{"formula": "orthorhombic LaPd5P2", "sg": "Immm, orthorhombic", "xc": "r2SCAN meta-GGA", "calculated bandgap [eV]": 0.00}
{"formula": "monoclinic K3ZnF6", "sg": "P2_1/c, monoclinic", "xc": "HSE06 hybrid DFT", "calculated bandgap [eV]": 1.08}
{"formula": "trigonal Ba2CdZnO2Se2", "sg": "P3m1, trigonal", "xc": "HSE06 hybrid DFT", "calculated bandgap [eV]": 2.71}
{"formula": "monoclinic Bi2SeSI2", "sg": "Pm, monoclinic", "xc": "HSE06 hybrid DFT", "calculated bandgap [eV]": 1.99}
{"formula": "Mg4MnTe4Se", "sg": "I-4", "xc": "HSE06 hybrid DFT", "calculated bandgap [eV]": 3.20}
{"formula": "trigonal Fr6Po2O", "sg": "P-3m1, trigonal", "xc": "r2SCAN+rVV10", "calculated bandgap [eV]": 1.31}
{"formula": "trigonal Ca2Au2SbAs", "sg": "P3m1, trigonal", "xc": "r2SCAN meta-GGA", "calculated bandgap [eV]": 0.00}
{"formula": "ZnScInF6", "sg": "P312", "xc": "HSE06 hybrid DFT", "calculated bandgap [eV]": 4.89}
{"formula": "monoclinic C16H10AuN6NaS6", "sg": "P2_1/c, monoclinic", "xc": "HSE06 hybrid DFT", "calculated bandgap [eV]": 2.17}
{"formula": "monoclinic RbWO(P2O7)", "sg": "P2_1/c, monoclinic", "xc": "r2SCAN+U", "calculated bandgap [eV]": 2.81}
{"formula": "trigonal Rb3LuSb2O6", "sg": "P-3m1, trigonal", "xc": "HSE06 hybrid DFT", "calculated bandgap [eV]": 3.73}
{"formula": "SrCa(O2)2", "sg": "C2", "xc": "GW (G₀W₀@r2SCAN)", "calculated bandgap [eV]": 6.31}
{"formula": "ZrIrCuSn", "sg": "F-43m", "xc": "HSE06 hybrid DFT", "calculated bandgap [eV]": 0.70}
{"formula": "tetragonal LiEuBr4", "sg": "I4_1/a, tetragonal", "xc": "r2SCAN+rVV10", "calculated bandgap [eV]": 0.00}
{"formula": "tetragonal CaMg4Zn2", "sg": "P4_2/mnm, tetragonal", "xc": "r2SCAN meta-GGA", "calculated bandgap [eV]": 0.00}
{"formula": "CaMnO3", "sg": "P6322", "xc": "HSE06 hybrid DFT", "calculated bandgap [eV]": 4.12, "expt.": "CaMnO3 (Pnma): optical gap 1.55 eV (at room temperature, from the onset of optical conductivity)"}